Relaxed structures from a DFT study of interstitial Pd in Sb2S3 (Pnma)

They can include metastable forms and reference structures, such as a clean host or a free molecule. Learned potentials proposed many of the starting structures, and made any amorphous part.

A periodic cell (PdS36Sb24), relaxed in HSE06:
61
Lattice="0 0 -11.2231 0 -11.4668 0 -11.522 0 0" pbc="T T T"
Sb -3.861 -10.397 -11.189
Sb -0.026 -10.237 -11.219
Sb -9.603 -6.901 -10.36
Sb -5.782 -6.803 -10.371
Sb -1.909 -6.798 -10.409
S -9.619 -1.462 -10.139
S -5.782 -1.444 -10.105
S -1.933 -1.433 -10.113
S -5.655 -9.114 -9.553
S -2.051 -9.103 -9.574
S -9.606 -9.155 -9.437
Sb -7.702 -2.55 -8.899
Sb -0.017 -2.54 -8.909
Sb -3.857 -2.501 -8.822
S -11.438 -6.242 -8.607
S -7.766 -6.249 -8.595
S -3.843 -6.181 -8.646
S -11.509 -0.576 -7.355
S -7.702 -0.574 -7.358
S -3.84 -0.522 -7.329
Sb -3.83 -8.199 -7.158
Sb -11.507 -8.255 -7.142
Sb -7.672 -8.271 -7.129
S -9.58 -3.476 -6.568
S -5.753 -3.425 -6.586
S -1.914 -3.428 -6.572
S -5.763 -7.178 -5.89
S -1.889 -7.171 -5.893
S -9.585 -7.255 -5.843
Sb -9.602 -1.176 -5.644
Sb -5.784 -1.183 -5.609
Sb -1.91 -1.177 -5.611
Sb -11.482 -4.548 -4.861
Sb -7.675 -4.555 -4.85
Sb -3.816 -4.529 -4.824
S -11.473 -10.141 -4.594
S -7.788 -10.147 -4.589
S -3.86 -10.059 -4.556
S -11.515 -2.312 -3.873
S -7.663 -2.313 -3.876
S -3.838 -2.276 -3.864
Sb -5.807 -9.067 -3.252
Sb -1.915 -9.063 -3.269
Sb -9.625 -9.037 -3.329
S -9.581 -5.17 -3.114
S -1.929 -5.138 -3.072
S -5.704 -5.15 -3.05
S -5.847 -11.049 -1.73
S -1.861 -11.035 -1.731
S -9.623 -10.939 -1.675
Sb -1.811 -3.078 -1.661
Sb -9.572 -3.19 -1.569
Sb -5.809 -3.084 -1.644
S -3.869 -8.427 -1.429
S -7.651 -8.01 -0.964
S -0.048 -7.996 -0.955
Pd -3.861 -6.267 -0.937
S -11.5 -4.243 -0.338
S -7.649 -4.247 -0.328
S -3.801 -4.01 -0.332
Sb -7.704 -10.244 0.001

A periodic cell (PdS36Sb24, charge -1, net moment 1 μB), relaxed in HSE06:
61
Lattice="0 0 -11.2231 0 -11.4668 0 -11.522 0 0" pbc="T T T"
Sb -9.532 -6.922 -10.562
Sb -5.825 -6.928 -10.589
Sb -1.911 -6.796 -10.434
S -9.513 -1.293 -10.28
S -5.913 -1.281 -10.315
S -1.928 -1.333 -10.296
S -9.628 -9.122 -9.503
S -5.728 -9.123 -9.501
S -1.917 -9.114 -9.54
Sb -3.683 -2.718 -9.222
Sb -0.177 -2.714 -9.206
Sb -7.693 -2.465 -9.15
S -7.675 -6.273 -8.782
S -3.791 -6.263 -8.712
S -0.027 -6.256 -8.709
Pd -1.938 -4.515 -8.396
S -3.765 -0.702 -7.387
S -0.085 -0.705 -7.388
S -7.681 -0.583 -7.361
Sb -7.657 -8.258 -7.253
Sb -11.508 -8.267 -7.189
Sb -3.804 -8.269 -7.186
S -9.642 -3.536 -6.55
S -5.699 -3.537 -6.545
S -1.91 -3.523 -6.244
S -9.571 -7.195 -5.973
S -5.739 -7.187 -5.983
S -1.892 -7.197 -5.918
Sb -9.621 -1.252 -5.716
Sb -5.755 -1.248 -5.721
Sb -1.931 -1.119 -5.705
Sb -7.668 -4.558 -4.852
Sb -11.462 -4.593 -4.741
Sb -3.872 -4.591 -4.743
S -7.696 -10.022 -4.59
S -3.869 -9.989 -4.539
S -0.005 -9.995 -4.538
S -7.679 -2.307 -3.917
S -11.471 -2.359 -3.746
S -3.872 -2.362 -3.743
Sb -9.599 -8.943 -3.321
Sb -5.797 -8.927 -3.325
Sb -1.937 -8.913 -3.279
S -9.517 -5.2 -3.026
S -5.818 -5.194 -3.022
S -1.904 -5.239 -2.998
S -9.576 -10.907 -1.767
S -5.801 -10.886 -1.767
S -1.928 -10.888 -1.763
Sb -1.904 -3.128 -1.744
Sb -9.54 -3.14 -1.613
Sb -5.799 -3.131 -1.614
S -11.497 -8.013 -1.054
S -3.869 -8.008 -1.055
S -7.667 -7.993 -0.961
S -7.668 -4.26 -0.267
S -11.477 -4.179 -0.35
S -3.852 -4.167 -0.35
Sb -7.713 -10.388 -0.012
Sb -3.875 -10.219 -0.024
Sb -0.03 -10.217 -0.018

A periodic cell (PdS36Sb24, charge -2), relaxed in HSE06:
61
Lattice="0 0 -11.2231 0 -11.4668 0 -11.522 0 0" pbc="T T T"
Sb -7.766 -10.7 -11.163
Sb -0.075 -10.163 -11.187
Sb -9.47 -6.955 -10.655
Sb -5.876 -6.966 -10.678
S -6.002 -1.18 -10.408
Sb -1.905 -6.647 -10.29
S -1.917 -1.326 -10.34
S -9.392 -1.164 -10.324
S -9.66 -9.094 -9.482
S -5.69 -9.098 -9.48
S -1.916 -9.069 -9.531
Sb -3.608 -2.828 -9.376
Sb -0.247 -2.842 -9.336
Sb -7.671 -2.443 -9.177
S -7.669 -6.264 -8.809
S -3.783 -6.24 -8.618
S -0.019 -6.234 -8.625
Pd -1.934 -4.543 -8.425
S -3.768 -0.681 -7.37
S -0.101 -0.696 -7.363
Sb -7.654 -8.233 -7.282
S -7.657 -0.584 -7.34
Sb -11.5 -8.282 -7.172
Sb -3.804 -8.279 -7.158
S -9.636 -3.525 -6.534
S -5.69 -3.534 -6.506
S -1.934 -3.52 -6.21
S -9.555 -7.203 -5.962
S -5.746 -7.186 -5.971
S -1.884 -7.231 -5.861
Sb -9.649 -1.237 -5.718
Sb -5.724 -1.218 -5.728
Sb -1.935 -1.076 -5.732
Sb -11.485 -4.592 -4.754
Sb -7.681 -4.563 -4.832
Sb -3.881 -4.592 -4.762
S -7.683 -10.059 -4.597
S -11.51 -9.998 -4.502
S -3.869 -9.979 -4.514
S -7.685 -2.317 -3.898
S -11.465 -2.365 -3.727
S -3.877 -2.388 -3.692
Sb -9.567 -8.995 -3.278
Sb -5.804 -8.958 -3.293
Sb -1.929 -8.915 -3.239
S -9.532 -5.201 -3.013
S -5.83 -5.201 -3.005
S -1.889 -5.236 -2.999
S -9.578 -10.98 -1.771
S -5.792 -10.924 -1.769
Sb -1.903 -3.087 -1.831
S -1.927 -10.886 -1.74
Sb -5.815 -3.111 -1.663
Sb -9.525 -3.126 -1.638
S -11.465 -8.017 -1.085
S -3.9 -8.011 -1.091
S -7.669 -7.897 -0.975
S -11.476 -4.187 -0.38
S -3.857 -4.174 -0.399
S -7.677 -4.221 -0.242
Sb -3.917 -10.187 -0.002

A periodic cell (PdS36Sb24, charge +2, net moment 2 μB), relaxed in HSE06:
61
Lattice="0 0 -11.2231 0 -11.4668 0 -11.522 0 0" pbc="T T T"
Sb -9.585 -6.957 -10.56
Sb -5.729 -7.014 -10.412
Sb -1.916 -7.008 -10.391
S -9.61 -1.419 -10.093
S -5.632 -1.389 -10.046
S -2.057 -1.389 -10.045
S -9.59 -9.255 -9.599
Pd -3.833 -10.943 -9.525
S -5.742 -9.264 -9.38
S -1.914 -9.265 -9.361
S -7.664 -6.356 -8.792
S -11.506 -6.346 -8.783
Sb -3.842 -2.662 -8.778
Sb -7.683 -2.436 -8.782
Sb -0.01 -2.437 -8.793
S -3.825 -6.266 -8.692
S -3.838 -0.626 -7.28
S -7.662 -0.473 -7.284
S -0.012 -0.479 -7.284
Sb -11.466 -8.278 -7.158
Sb -7.676 -8.274 -7.152
Sb -3.803 -8.24 -7.171
S -9.587 -3.369 -6.638
S -5.767 -3.404 -6.541
S -1.894 -3.403 -6.54
S -9.566 -7.107 -5.961
S -5.775 -7.167 -5.928
S -1.836 -7.168 -5.93
Sb -9.6 -1.155 -5.591
Sb -5.809 -1.188 -5.498
Sb -1.867 -1.188 -5.498
Sb -11.495 -4.536 -4.803
Sb -7.68 -4.539 -4.803
Sb -3.827 -4.525 -4.832
S -11.473 -9.978 -4.589
S -7.741 -9.98 -4.586
S -3.858 -9.911 -4.644
S -11.498 -2.281 -3.845
S -7.687 -2.284 -3.842
S -3.832 -2.307 -3.822
Sb -5.798 -8.814 -3.467
Sb -1.898 -8.825 -3.463
Sb -9.606 -8.901 -3.284
S -9.585 -5.162 -3.071
S -5.759 -5.191 -3.109
S -1.885 -5.187 -3.109
S -1.859 -10.981 -2.052
S -5.814 -10.974 -2.041
S -9.591 -10.926 -1.765
Sb -9.574 -3.215 -1.481
Sb -5.726 -3.247 -1.542
Sb -1.899 -3.243 -1.541
S -3.829 -8.003 -1.211
S -7.626 -8.072 -0.991
S -0.033 -8.076 -0.995
Sb -3.83 -10.34 -0.779
S -11.505 -4.282 -0.254
S -7.638 -4.285 -0.257
S -3.808 -4.326 -0.294
Sb -11.449 -10.298 -0.011
Sb -7.714 -10.305 -0.022

A periodic cell (PdS36Sb24, charge +4), relaxed in DD-RSH-CAM with forces of up to 0.12 eV/Å left:
61
Lattice="0 0 -11.2231 0 -11.4668 0 -11.522 0 0" pbc="T T T"
Sb -11.438 -10.324 -11.221
Sb -9.552 -6.991 -10.576
Sb -5.682 -7.04 -10.393
Sb -1.911 -7.021 -10.377
S -9.625 -1.429 -10.111
S -2.197 -1.262 -10.096
S -5.463 -1.241 -10.111
Pd -3.824 -10.975 -9.657
S -9.58 -9.287 -9.581
S -5.642 -9.351 -9.367
S -1.984 -9.348 -9.361
S -7.613 -6.42 -8.785
S -0.005 -6.405 -8.774
Sb -3.844 -2.65 -8.771
S -3.81 -6.271 -8.659
Sb -11.508 -2.368 -8.735
Sb -7.737 -2.364 -8.718
S -3.845 -0.548 -7.375
S -7.643 -0.374 -7.304
S -0.052 -0.382 -7.301
Sb -11.455 -8.32 -7.14
Sb -7.672 -8.32 -7.13
Sb -3.795 -8.263 -7.149
S -9.596 -3.239 -6.918
S -5.776 -3.375 -6.599
S -1.909 -3.376 -6.593
S -9.555 -7.154 -5.969
S -5.782 -7.19 -5.893
S -1.808 -7.195 -5.89
Sb -9.607 -1.078 -5.651
Sb -5.825 -1.169 -5.511
Sb -1.863 -1.169 -5.509
Sb -3.844 -4.495 -4.934
Sb -7.667 -4.56 -4.779
Sb -0.01 -4.552 -4.78
S -11.47 -10.015 -4.555
S -7.721 -10.023 -4.558
S -3.847 -9.914 -4.643
S -3.849 -2.311 -3.856
S -11.479 -2.244 -3.93
S -7.725 -2.25 -3.931
Sb -5.79 -8.782 -3.519
Sb -1.884 -8.787 -3.509
Sb -9.593 -8.923 -3.25
S -5.798 -5.196 -3.163
S -1.876 -5.191 -3.166
S -9.603 -5.148 -3.091
S -5.787 -10.995 -2.025
S -1.869 -10.999 -2.031
S -9.585 -10.962 -1.756
Sb -5.745 -3.252 -1.569
Sb -1.922 -3.246 -1.571
Sb -9.592 -3.22 -1.441
S -3.819 -7.969 -1.218
S -7.615 -8.093 -0.963
S -0.021 -8.092 -0.971
Sb -3.825 -10.293 -0.866
S -3.831 -4.367 -0.368
S -7.645 -4.312 -0.274
S -0.02 -4.288 -0.255
Sb -7.738 -10.34 -0.014

A periodic cell (PdS36Sb24, charge +3, net moment 1 μB), relaxed in DD-RSH-CAM with forces of up to 0.11 eV/Å left:
61
Lattice="0 0 -11.2231 0 -11.4668 0 -11.522 0 0" pbc="T T T"
Sb -11.423 -10.274 -11.187
Sb -9.467 -6.961 -10.565
Sb -5.622 -7.036 -10.409
Sb -1.804 -6.952 -10.374
S -5.702 -1.456 -10.122
S -9.629 -1.439 -10.114
S -2.225 -1.297 -10.113
Pd -3.811 -10.982 -9.606
S -9.549 -9.261 -9.58
S -5.629 -9.333 -9.396
S -1.857 -9.23 -9.363
S -7.579 -6.413 -8.781
S -11.438 -6.318 -8.751
Sb -3.894 -2.672 -8.813
Sb -7.712 -2.479 -8.826
S -3.779 -6.263 -8.675
Sb -0.005 -2.397 -8.736
S -3.887 -0.579 -7.395
S -7.692 -0.481 -7.343
S -0.08 -0.401 -7.313
Sb -11.431 -8.273 -7.168
Sb -3.759 -8.256 -7.17
Sb -7.655 -8.32 -7.123
S -9.718 -3.31 -6.775
S -5.784 -3.402 -6.599
S -1.94 -3.388 -6.579
S -5.749 -7.199 -5.908
S -1.8 -7.18 -5.906
S -9.519 -7.14 -5.942
Sb -9.636 -1.115 -5.653
Sb -5.881 -1.183 -5.563
Sb -1.901 -1.18 -5.508
Sb -3.859 -4.51 -4.887
Sb -7.698 -4.549 -4.793
Sb -0.016 -4.523 -4.842
S -3.827 -9.92 -4.65
S -11.459 -10.008 -4.556
S -7.693 -10.024 -4.565
S -7.744 -2.242 -3.936
S -0.021 -2.246 -3.9
S -3.874 -2.308 -3.845
Sb -5.764 -8.792 -3.518
Sb -1.868 -8.802 -3.488
Sb -9.576 -8.923 -3.254
S -1.909 -5.189 -3.156
S -5.828 -5.187 -3.149
S -9.619 -5.127 -3.104
S -5.748 -10.974 -1.994
S -1.869 -10.974 -2.011
S -9.566 -10.946 -1.746
Sb -1.946 -3.237 -1.603
Sb -9.618 -3.202 -1.46
Sb -5.768 -3.237 -1.543
S -3.778 -7.947 -1.192
S -11.505 -8.063 -0.986
S -7.587 -8.087 -0.97
Sb -3.801 -10.267 -0.79
S -3.854 -4.351 -0.355
S -7.685 -4.309 -0.269
S -0.032 -4.272 -0.277
Sb -7.699 -10.338 -0.016

A periodic cell (PdS36Sb24, charge +2), relaxed in DD-RSH-CAM:
61
Lattice="0 0 -11.2231 0 -11.4668 0 -11.522 0 0" pbc="T T T"
Sb -11.316 -10.195 -11.123
Sb -9.263 -6.946 -10.534
Sb -5.428 -7.064 -10.39
Sb -1.574 -6.83 -10.347
S -5.981 -1.634 -10.132
S -9.746 -1.462 -10.118
S -2.278 -1.34 -10.104
Pd -3.683 -10.982 -9.527
S -9.44 -9.242 -9.544
S -5.495 -9.366 -9.385
S -1.625 -9.039 -9.306
Sb -7.887 -2.643 -8.865
S -7.44 -6.426 -8.757
Sb -4.07 -2.675 -8.834
Sb -0.173 -2.394 -8.78
S -11.254 -6.184 -8.695
S -3.677 -6.243 -8.652
S -7.836 -0.596 -7.368
S -3.986 -0.599 -7.41
S -0.174 -0.424 -7.309
Sb -3.652 -8.257 -7.183
Sb -11.355 -8.216 -7.228
Sb -7.568 -8.325 -7.077
S -9.839 -3.376 -6.65
S -5.869 -3.43 -6.608
S -2.044 -3.419 -6.563
S -5.645 -7.222 -5.887
S -1.728 -7.186 -5.904
S -9.385 -7.135 -5.886
Sb -6.042 -1.207 -5.593
Sb -9.761 -1.146 -5.638
Sb -2.052 -1.205 -5.515
Sb -0.136 -4.516 -4.879
Sb -7.832 -4.55 -4.781
Sb -3.99 -4.53 -4.845
S -3.755 -9.939 -4.631
S -11.381 -10.011 -4.538
S -7.609 -10.036 -4.541
S -0.151 -2.266 -3.868
S -7.823 -2.232 -3.914
S -3.978 -2.309 -3.833
Sb -5.673 -8.808 -3.489
Sb -1.792 -8.839 -3.44
Sb -9.503 -8.919 -3.256
S -5.923 -5.187 -3.118
S -2.029 -5.208 -3.135
S -9.71 -5.127 -3.101
S -1.794 -10.973 -1.983
S -5.646 -10.96 -1.929
S -9.488 -10.919 -1.708
Sb -2.05 -3.231 -1.651
Sb -9.71 -3.19 -1.486
Sb -5.87 -3.234 -1.498
S -3.652 -7.938 -1.15
S -11.404 -8.008 -0.976
S -7.474 -8.079 -0.948
Sb -3.688 -10.259 -0.687
S -7.809 -4.343 -0.276
S -3.943 -4.323 -0.325
S -0.119 -4.233 -0.298
Sb -7.568 -10.345 -0.014

A periodic cell (PdS36Sb24, charge +1, net moment 1 μB), relaxed in DD-RSH-CAM with forces of up to 0.15 eV/Å left:
61
Lattice="0 0 -11.2231 0 -11.4668 0 -11.522 0 0" pbc="T T T"
Sb -9.604 -6.952 -10.552
Sb -5.804 -6.887 -10.3
Sb -1.878 -6.881 -10.333
S -9.617 -1.442 -10.156
S -5.783 -1.418 -10.08
S -1.929 -1.412 -10.091
S -2.038 -9.182 -9.557
S -5.679 -9.194 -9.535
S -9.607 -9.142 -9.469
Sb -7.698 -2.54 -8.913
Sb -0.012 -2.532 -8.918
Sb -3.856 -2.496 -8.785
S -7.65 -6.272 -8.705
S -0.039 -6.272 -8.717
S -3.846 -6.226 -8.603
S -11.485 -0.578 -7.337
S -7.718 -0.579 -7.341
S -3.835 -0.516 -7.295
Sb -0.008 -8.3 -7.156
Sb -7.656 -8.305 -7.146
Sb -3.833 -8.243 -7.116
S -5.756 -3.434 -6.571
S -1.904 -3.435 -6.559
S -9.575 -3.512 -6.513
S -9.595 -7.167 -5.997
S -5.774 -7.192 -5.884
S -1.882 -7.19 -5.888
Sb -9.598 -1.177 -5.642
Sb -5.779 -1.195 -5.586
Sb -1.904 -1.191 -5.588
Sb -11.477 -4.547 -4.824
Sb -7.687 -4.549 -4.828
Sb -3.817 -4.538 -4.781
S -11.472 -10.091 -4.644
S -7.796 -10.094 -4.645
S -3.863 -10.047 -4.561
S -11.516 -2.314 -3.831
S -7.654 -2.318 -3.835
S -3.835 -2.267 -3.848
Sb -9.625 -9 -3.371
Sb -5.804 -9.034 -3.279
Sb -1.923 -9.028 -3.297
S -9.58 -5.184 -3.085
S -5.669 -5.152 -2.995
S -1.953 -5.139 -3.013
S -5.872 -11.027 -1.763
S -1.843 -11.009 -1.76
S -9.63 -10.922 -1.736
Sb -5.812 -3.059 -1.633
Sb -1.798 -3.05 -1.643
Sb -9.566 -3.19 -1.547
S -3.872 -8.373 -1.43
S -7.666 -8.002 -0.951
S -0.038 -7.992 -0.937
Pd -3.864 -6.153 -0.927
S -11.502 -4.236 -0.309
S -7.633 -4.244 -0.302
S -3.796 -3.929 -0.29
Sb -3.87 -10.392 -0.024
Sb -7.733 -10.278 -0.018
Sb -0.012 -10.275 -0.01

A periodic cell (PdS36Sb24), relaxed in DD-RSH-CAM:
61
Lattice="0 0 -11.2231 0 -11.4668 0 -11.522 0 0" pbc="T T T"
Sb -3.861 -10.402 -11.191
Sb -7.705 -10.246 -11.219
Sb -0.026 -10.239 -11.216
Sb -9.603 -6.899 -10.364
Sb -5.787 -6.804 -10.369
Sb -1.904 -6.799 -10.406
S -9.62 -1.46 -10.144
S -5.784 -1.441 -10.108
S -1.934 -1.429 -10.117
S -2.049 -9.106 -9.571
S -5.657 -9.118 -9.55
S -9.606 -9.156 -9.435
Sb -7.703 -2.552 -8.9
Sb -0.018 -2.541 -8.911
Sb -3.858 -2.503 -8.824
S -11.441 -6.241 -8.606
S -7.764 -6.249 -8.595
S -3.843 -6.179 -8.647
S -11.51 -0.573 -7.357
S -7.702 -0.571 -7.36
S -3.84 -0.519 -7.33
Sb -3.829 -8.201 -7.157
Sb -11.507 -8.26 -7.139
Sb -7.671 -8.276 -7.126
S -9.579 -3.477 -6.571
S -5.753 -3.427 -6.587
S -1.914 -3.43 -6.574
S -5.762 -7.176 -5.887
S -1.888 -7.169 -5.89
S -9.584 -7.253 -5.842
Sb -9.602 -1.175 -5.643
Sb -5.784 -1.181 -5.608
Sb -1.91 -1.176 -5.61
Sb -7.673 -4.556 -4.851
Sb -11.482 -4.549 -4.862
Sb -3.816 -4.531 -4.825
S -11.476 -10.141 -4.599
S -7.787 -10.147 -4.592
S -3.861 -10.059 -4.559
S -11.514 -2.308 -3.873
S -7.664 -2.309 -3.876
S -3.838 -2.274 -3.863
Sb -1.918 -9.06 -3.267
Sb -9.626 -9.034 -3.332
Sb -5.806 -9.063 -3.25
S -9.58 -5.172 -3.112
S -5.707 -5.15 -3.053
S -1.926 -5.139 -3.074
S -5.848 -11.051 -1.731
S -1.859 -11.038 -1.732
S -9.623 -10.941 -1.677
Sb -1.813 -3.077 -1.66
Sb -9.571 -3.188 -1.568
Sb -5.805 -3.083 -1.643
S -3.869 -8.427 -1.426
S -7.653 -8.008 -0.964
S -0.046 -7.994 -0.955
Pd -3.86 -6.268 -0.936
S -11.5 -4.246 -0.334
S -7.647 -4.249 -0.324
S -3.799 -4.009 -0.327

A periodic cell (PdS36Sb24, charge -1, net moment 1 μB), relaxed in DD-RSH-CAM:
61
Lattice="0 0 -11.2231 0 -11.4668 0 -11.522 0 0" pbc="T T T"
Sb -9.533 -6.921 -10.561
Sb -5.823 -6.928 -10.587
Sb -1.911 -6.801 -10.435
S -9.519 -1.295 -10.278
S -5.91 -1.285 -10.315
S -1.928 -1.33 -10.295
S -9.626 -9.127 -9.503
S -5.731 -9.13 -9.501
S -1.918 -9.121 -9.538
Sb -3.691 -2.712 -9.223
Sb -0.17 -2.71 -9.206
Sb -7.694 -2.472 -9.149
S -7.675 -6.27 -8.78
S -3.796 -6.268 -8.715
S -0.022 -6.259 -8.712
Pd -1.938 -4.508 -8.403
S -3.767 -0.696 -7.387
S -0.083 -0.699 -7.388
S -7.681 -0.582 -7.364
Sb -7.656 -8.26 -7.252
Sb -11.505 -8.271 -7.189
Sb -3.805 -8.274 -7.186
S -9.64 -3.538 -6.549
S -5.699 -3.539 -6.544
S -1.91 -3.516 -6.245
S -9.57 -7.193 -5.969
S -5.738 -7.185 -5.979
S -1.891 -7.196 -5.917
Sb -9.62 -1.25 -5.714
Sb -5.756 -1.246 -5.718
Sb -1.931 -1.114 -5.699
Sb -7.667 -4.561 -4.853
Sb -11.464 -4.593 -4.743
Sb -3.869 -4.592 -4.745
S -7.697 -10.025 -4.594
S -3.87 -9.992 -4.542
S -0.006 -9.999 -4.542
S -7.679 -2.305 -3.917
S -11.471 -2.354 -3.744
S -3.873 -2.358 -3.742
Sb -9.6 -8.942 -3.322
Sb -5.798 -8.926 -3.326
Sb -1.938 -8.913 -3.281
S -9.519 -5.199 -3.025
S -5.815 -5.193 -3.021
S -1.904 -5.238 -2.995
S -9.578 -10.913 -1.769
S -5.8 -10.891 -1.769
S -1.928 -10.892 -1.765
Sb -1.903 -3.121 -1.744
Sb -9.54 -3.134 -1.614
Sb -5.799 -3.126 -1.616
S -11.498 -8.012 -1.055
S -3.868 -8.007 -1.056
S -7.667 -7.994 -0.966
S -7.668 -4.26 -0.263
S -11.478 -4.176 -0.345
S -3.851 -4.165 -0.345
Sb -7.713 -10.388 -0.013
Sb -3.875 -10.222 -0.024
Sb -0.029 -10.22 -0.019

A periodic cell (PdS36Sb24, charge -2), relaxed in DD-RSH-CAM with forces of up to 0.10 eV/Å left:
61
Lattice="0 0 -11.2231 0 -11.4668 0 -11.522 0 0" pbc="T T T"
Sb -7.741 -10.601 -11.193
Sb -0.056 -10.163 -11.207
Sb -9.486 -6.952 -10.626
Sb -5.859 -6.966 -10.641
S -5.987 -1.202 -10.42
Sb -1.905 -6.623 -10.299
S -1.909 -1.325 -10.343
S -9.426 -1.19 -10.337
S -9.646 -9.114 -9.492
S -5.71 -9.125 -9.484
S -1.917 -9.05 -9.51
Sb -3.618 -2.791 -9.331
Sb -0.231 -2.801 -9.28
Sb -7.682 -2.439 -9.201
S -7.672 -6.274 -8.793
S -3.818 -6.252 -8.634
S -11.515 -6.242 -8.638
Pd -1.936 -4.537 -8.416
S -3.756 -0.689 -7.375
S -0.112 -0.703 -7.373
Sb -7.654 -8.252 -7.253
S -7.662 -0.593 -7.349
Sb -11.502 -8.301 -7.194
Sb -3.802 -8.303 -7.185
S -9.634 -3.538 -6.549
S -5.697 -3.546 -6.522
S -1.929 -3.527 -6.197
S -9.561 -7.207 -5.96
S -5.742 -7.195 -5.97
S -1.885 -7.236 -5.897
Sb -9.641 -1.251 -5.728
Sb -5.731 -1.239 -5.731
Sb -1.937 -1.097 -5.71
Sb -7.679 -4.567 -4.851
Sb -3.889 -4.597 -4.754
Sb -11.473 -4.596 -4.75
S -7.689 -10.052 -4.587
S -3.872 -9.986 -4.512
S 0.001 -10.003 -4.508
S -7.686 -2.305 -3.929
S -11.459 -2.364 -3.726
S -3.885 -2.381 -3.703
Sb -9.583 -8.966 -3.293
Sb -5.804 -8.935 -3.294
Sb -1.933 -8.909 -3.254
S -9.52 -5.196 -3.012
S -5.837 -5.197 -3.007
S -1.893 -5.243 -2.999
S -9.588 -10.947 -1.767
S -5.784 -10.907 -1.765
Sb -1.898 -3.106 -1.797
S -1.925 -10.883 -1.746
Sb -9.521 -3.115 -1.624
Sb -5.822 -3.104 -1.644
S -11.47 -8 -1.081
S -3.893 -8 -1.082
S -7.67 -7.944 -0.967
S -11.473 -4.183 -0.373
S -3.86 -4.173 -0.391
S -7.676 -4.248 -0.244
Sb -3.881 -10.182 -0.005

A periodic cell (PdS36Sb24, charge +2, net moment 2 μB), relaxed in DD-RSH-CAM:
61
Lattice="0 0 -11.2231 0 -11.4668 0 -11.522 0 0" pbc="T T T"
Sb -9.585 -6.956 -10.56
Sb -5.732 -7.008 -10.413
Sb -1.912 -7.003 -10.393
S -9.611 -1.418 -10.096
S -5.633 -1.403 -10.051
S -2.058 -1.402 -10.05
S -9.59 -9.258 -9.598
Pd -3.834 -10.946 -9.515
S -5.753 -9.258 -9.381
S -1.906 -9.26 -9.36
S -11.503 -6.338 -8.78
S -7.667 -6.349 -8.79
Sb -3.844 -2.677 -8.779
Sb -7.684 -2.443 -8.78
Sb -0.01 -2.444 -8.792
S -3.824 -6.26 -8.692
S -3.838 -0.641 -7.271
S -7.662 -0.474 -7.285
S -0.012 -0.479 -7.286
Sb -11.462 -8.278 -7.158
Sb -7.678 -8.275 -7.152
Sb -3.802 -8.238 -7.172
S -9.587 -3.372 -6.638
S -5.769 -3.408 -6.539
S -1.891 -3.408 -6.538
S -9.565 -7.102 -5.954
S -5.774 -7.162 -5.927
S -1.834 -7.163 -5.93
Sb -9.6 -1.154 -5.589
Sb -5.812 -1.189 -5.493
Sb -1.866 -1.188 -5.494
Sb -11.493 -4.538 -4.803
Sb -7.681 -4.541 -4.803
Sb -3.827 -4.527 -4.833
S -3.859 -9.91 -4.651
S -11.472 -9.98 -4.594
S -7.744 -9.982 -4.591
S -11.496 -2.28 -3.841
S -7.689 -2.282 -3.839
S -3.832 -2.306 -3.819
Sb -5.802 -8.807 -3.475
Sb -1.896 -8.818 -3.471
Sb -9.606 -8.898 -3.283
S -9.585 -5.163 -3.066
S -5.759 -5.193 -3.107
S -1.885 -5.189 -3.107
S -1.862 -10.979 -2.06
S -5.81 -10.973 -2.05
S -9.592 -10.93 -1.767
Sb -9.572 -3.212 -1.477
Sb -5.725 -3.244 -1.54
Sb -1.898 -3.241 -1.539
S -3.829 -7.995 -1.22
S -7.625 -8.069 -0.991
S -0.034 -8.073 -0.997
Sb -3.831 -10.334 -0.787
S -7.637 -4.286 -0.251
S -3.807 -4.331 -0.292
S -11.503 -4.283 -0.248
Sb -11.452 -10.299 -0.009
Sb -7.714 -10.307 -0.022

A periodic cell (PdS36Sb24, charge +1, atomic moments summing to 0.8 μB), relaxed in r2SCAN+rVV10:
61
Lattice="0 0 -11.2231 0 -11.4668 0 -11.522 0 0" pbc="T T T"
Sb -7.681 -10.277 -11.2
Sb -9.57 -6.92 -10.476
Sb -5.733 -6.921 -10.483
Sb -1.895 -6.779 -10.463
S -1.968 -1.754 -10.21
S -9.657 -1.48 -10.198
S -5.778 -1.486 -10.195
Pd -1.896 -11.006 -9.552
S -9.626 -9.206 -9.517
S -5.713 -9.214 -9.535
S -1.888 -8.814 -9.021
Sb -7.717 -2.553 -8.955
Sb -11.475 -2.69 -8.863
Sb -3.962 -2.697 -8.854
S -7.654 -6.276 -8.748
S -11.419 -6.155 -8.698
S -3.907 -6.173 -8.698
S -3.797 -0.555 -7.51
S -0.107 -0.536 -7.534
S -7.702 -0.522 -7.424
Sb -11.473 -8.184 -7.188
Sb -3.842 -8.196 -7.168
Sb -7.658 -8.218 -7.112
S -9.628 -3.419 -6.662
S -5.77 -3.424 -6.666
S -1.927 -3.466 -6.65
S -1.897 -7.153 -5.904
S -9.478 -7.099 -5.828
S -5.812 -7.107 -5.831
Sb -9.605 -1.159 -5.681
Sb -5.802 -1.166 -5.677
Sb -1.941 -1.172 -5.712
Sb -11.502 -4.556 -4.894
Sb -3.862 -4.56 -4.892
Sb -7.683 -4.573 -4.839
S -11.512 -10.015 -4.621
S -3.877 -10.021 -4.616
S -7.687 -10.024 -4.538
S -7.713 -2.208 -3.967
S -3.855 -2.289 -3.924
S -0.004 -2.291 -3.912
Sb -1.929 -8.952 -3.376
Sb -9.622 -8.889 -3.357
Sb -5.756 -8.895 -3.345
S -1.928 -5.237 -3.168
S -9.569 -5.167 -3.117
S -5.794 -5.174 -3.122
S -1.91 -11.013 -1.902
S -9.604 -10.959 -1.826
S -5.753 -10.956 -1.812
Sb -1.904 -3.216 -1.708
Sb -9.585 -3.164 -1.561
Sb -5.749 -3.177 -1.559
S -7.674 -8.046 -1.025
S -3.708 -8.052 -0.922
S -0.103 -8.044 -0.944
S -11.504 -4.306 -0.386
S -3.824 -4.309 -0.374
S -7.665 -4.291 -0.316
Sb -11.5 -10.372 -0.152
Sb -3.853 -10.376 -0.122
